Simulation summary

- monoclinic ruthenium(VIII) oxide (RuO4) (C2/c), under biaxial strain of +2% in the (001) plane, other dimensions fixed: GW (G0W0@r2SCAN) theoretical smallest direct gap 5.069 eV
- monoclinic Fe2Zr2Ta3 (C2/m), ε_biax = +2.4% in the (001) plane: r²SCAN longest distance from Zr to its first shell of neighbours 2.713 Å, strain normal to the (001) plane -3.448 %
- TiInCl6 (R-3): PBEsol+DMFT largest lasting moment of a d shell in the paramagnet 0.878 μB, largest instantaneous moment of a d shell 1.442 μB
- orthorhombic Ti7ZrN4 (Amm2), +2.4% uniaxial strain parallel to [100]: GGA-PBEsol density of states within about 0.4 eV of the Fermi level 0.539 states/eV per atom, energy relative to the unstrained cell 8.184 meV/atom, uniaxial stress, positive in tension 8.636 GPa
- SnGeO4 (Cmmm), +1.2% biaxial strain in the (100) plane: r²SCAN longest distance from Ge to its first shell of neighbours 1.964 Å, strain normal to the (100) plane -0.542 %
- tetragonal Ga3Al3AgSr (P4mm), ε_biax = -0.5% in the (100) plane: GGA-PBEsol volume 20 Å³/atom
- trigonal carbon diselenide (CSe2) (P-3m1): LDA volume 16 Å³/atom
- rhombohedral Zn2Hg2S3Te (R3m), ε_biax = +0.5% in the (11-20) plane: r²SCAN volume 25 Å³/atom
- cubic CdAgF3 (Pm-3m): LDA (remark: doubtful) hole mass (harmonic mean over directions) 0.874 m_e
- tetragonal AgPdK5O2 (P4/mmm), uniaxially strained by +2% along [001], zero transverse strain: GGA-PBEsol energy relative to the unstrained cell 1.948 meV/atom, uniaxial stress, positive in tension 1.166 GPa
- orthorhombic carbon disulphide (CS2) (Cmce): LDA volume 22 Å³/atom
- tetragonal Ni2PdPtMn2 (P4/mmm): LDA volume 12 Å³/atom
- tetragonal FeCo2 (I4/mcm): MACE-MPA-0 (machine-learned potential) formation energy 0.3 eV/atom
- monoclinic WRe4Ta2 (C2/m): HSE formation energy -0.2 eV/atom
- rhombohedral Ni3CoGeSi3 (R3): SevenNet-l3i5 (machine-learned potential) elastic constant C44 39.45 GPa, Poisson's ratio (Hill average) 0.386, longitudinal speed of sound in a polycrystal 5.653 km/s, transverse speed of sound in a polycrystal 2.440 km/s, elastic Debye temperature 360.9 K
- InB5P3Sb3 (P3m1): GGA-PBEsol volume 17 Å³/atom
- monoclinic SnZnAg2STe3 (Cm), ε_biax = +1% in the (001) plane: GGA-PBEsol longest distance from Zn to its first shell of neighbours 2.692 Å, strain normal to the (001) plane -1.359 %
- rhombohedral Zn6HgSe7 (R3m): PET-OMat-S (machine-learned potential) elastic constant C44 21.81 GPa, Poisson's ratio (Hill average) 0.300, longitudinal speed of sound in a polycrystal 3.939 km/s, transverse speed of sound in a polycrystal 2.104 km/s, elastic Debye temperature 240.7 K
- monoclinic CdAg2SiSe3Te (Cm), at a pressure of 0.5 GPa: r2SCAN0 theoretical band gap 2.1 eV
- tetragonal Al2MnV (P4/mmm): GGA-PBEsol bulk modulus 141 GPa
- tetragonal Rh6FeTa (P4/mmm): mBEEF magnetic moment 0.5 μB/atom
- MoCo2Al3 (P4/mmm): SevenNet-0 (machine-learned potential) (remark: doubtful: it relaxed to a cell whose proportions differ from the given one's by over 8%) elastic constant C44 84.07 GPa, Poisson's ratio (Hill average) 0.375, longitudinal speed of sound in a polycrystal 6.493 km/s, transverse speed of sound in a polycrystal 2.908 km/s, elastic Debye temperature 415.6 K
- CdMgSeTe (R3m): GGA-PBEsol (remark: doubtful) static dielectric constant 9
- tetragonal Pd2PtMn (P4/mmm): GGA-PBEsol orbital moment of the most magnetic element 0.043 μB, Poisson's ratio (Hill average) 0.324, longitudinal speed of sound in a polycrystal 4.814 km/s, transverse speed of sound in a polycrystal 2.456 km/s, elastic Debye temperature 337.5 K
- tetragonal SnMnNa2S4 (I-4), lattice fixed to that of Na2MnSnSe4: HSE largest spin moment on one atom 4.446 μB, median energy of the optical transitions 6.534 eV
- tetragonal Ti4O5 (I4/m), ε_biax = -2% in the (001) plane: HSE energy relative to the unstrained cell 13.28 meV/atom, mean in-plane stress, positive in tension -11.47 GPa
- NiAgCu5 (R3m), +2% biaxial strain in the (0001) plane, other dimensions held: EAM (force field) energy relative to the unstrained cell 7.431 meV/atom, mean in-plane stress, positive in tension 4.436 GPa
- tetragonal lanthanum orthovanadate, -2% uniaxial strain parallel to [100]: SevenNet-l3i5 (machine-learned potential) volume 15 Å³/atom [observed: unstrained LaVO4 (P21/c): volume = 13.90 Å³/atom (293 K, diffraction)]
- monoclinic FeHfScGe2 (C2/m): r²SCAN theoretical band gap 0.0 eV
- PdGeS2Se (C2/m), +0.75% biaxial strain in the (010) plane: r2SCAN+rVV10 hole mass (harmonic mean over directions) 1.355 m_e, energy relative to the unstrained cell 0.193 meV/atom, mean in-plane stress, positive in tension 0.326 GPa
- CsNaZn3O4 (Cm): r²SCAN formation energy -1.6 eV/atom
- orthorhombic TiW (Cmm2), lattice fixed to that of WMo: WC density of states within about 0.2 eV of the Fermi level 1.358 states/eV per atom